Calculated properties

When SrNbO3 (Pnma) is measured, the volume is 13.07 Å³/atom (diffraction). SevenNet-0 (machine-learned potential) predicts that SrNbO3 [P4/mbm] has a V/N of 13.6 Å³/atom. Measurements on NiGe (Pnma) find a volume of 13.40 Å³/atom (diffraction). PET-MAD-S 1.6 (machine-learned potential) predicts that orthorhombic NiGe [Pnma] has a V/N of 13.3 Å³/atom. PET-MAD-S 1.6+D3(BJ) (machine-learned potential) predicts that Al2CS [R3m] has a V/N of 15.1 Å³/atom. Measurements on Cs3Sb2Br9 (P-3m1) find a volume of 37.80 Å³/atom (diffraction). SevenNet-l3i5 (machine-learned potential) predicts that trigonal Cs3Sb2Br9 [P-3m1] has a V/N of 41.0 Å³/atom. DFT (PBEsol) gives Mg3ZnO4 [Pmmm] a V/N of 9.4 Å³/atom. In the lab, YAlO3 (P63/mmc) shows a volume of 12.34 Å³/atom (diffraction). CHGNet 0.3.0 (machine-learned potential) predicts that YAlO3 [R-3c] has a V/N of 10.4 Å³/atom. r2SCAN meta-GGA gives Zn4Se2STe [Pmm2] a V/N of 23.2 Å³/atom. SevenNet-0 (machine-learned potential) gives B8N4AsP3 [R3m] a V/N of 8.9 Å³/atom. PET-OMat-S+D3(BJ) (machine-learned potential) gives CsK2RbI2Br2 [I-4m2] a V/N of 45.0 Å³/atom. DFT (PBEsol) gives GeHf2O6 [C222] a V/N of 22.1 Å³/atom. DFT (PBE) predicts that Cs8BaPbBr12 [R-3] has a V/N of 46.7 Å³/atom. PET-MAD-S 1.6+D3(BJ) (machine-learned potential) predicts that HfZrSi2S2 [Imma] has a V/N of 16.6 Å³/atom. MACE-MPA-0+D3(BJ) (machine-learned potential) predicts that Mg3TeO6 [R-3] has a V/N of 11.1 Å³/atom. Measurements on CdTe (F-43m) find a volume of 34.01 Å³/atom (diffraction). MACE-MPA-0 (machine-learned potential) gives rock-salt CdTe a V/N of 29.0 Å³/atom. DFT (PBEsol) gives Ir4Pd4Ge3Si5 [Pm] a V/N of 14.8 Å³/atom. PET-MAD-S 1.6 (machine-learned potential) predicts that Ir4Pd2ZnCuB4 [P1] has a V/N of 12.2 Å³/atom. PET-MAD-S 1.6 (machine-learned potential) predicts that ZrTa2Au [Ama2] has a V/N of 18.7 Å³/atom. r²SCAN+D3(BJ)-ATM gives InGa3TeSeS2 [P3m1] a V/N of 25.8 Å³/atom. PET-OMAD-S+D3(BJ) (machine-learned potential) predicts that Sc4AlInN6 [C2/m] has a V/N of 10.7 Å³/atom. PET-OMAD-S (machine-learned potential) gives CaPd2Si2 [I4/mmm] a V/N of 17.0 Å³/atom. PET-OMat-S+D3(BJ) (machine-learned potential) predicts that YBi2SbS6 [Cm] has a V/N of 24.9 Å³/atom. Experimentally, SrF2 (Fm-3m) has a volume of 15.54 Å³/atom (diffraction). PET-MAD-S 1.6 (machine-learned potential) predicts that fluorite SrF2 [Fm-3m] has a V/N of 16.2 Å³/atom. DFT-LDA gives Ge3Si [P63mc] a V/N of 21.2 Å³/atom. DFT-LDA predicts that AuCuSn2 [Pnnm] has a V/N of 20.0 Å³/atom.